DFT results

According to PBE, hexagonal CoB2 in P6/mmm has a magnetization M of 0.00 Bohr magnetons per atom.
At the r2SCAN level, orthorhombic Cu7Cs8Cl16 in Immm shows a formation energy from the elements of -1.49 eV/atom.
At the r2SCAN+rVV10 level, BiU2N2 in I4/mmm shows a V/N of 19.2 Å^3/atom. Measurements on it find a volume of 19.37 Å³/atom (diffraction).
According to HSE06, triclinic ordered AgTe0.5S1.5 in P-1 has a theoretical smallest valence-to-conduction band separation at the same k-point of 1.74 eV.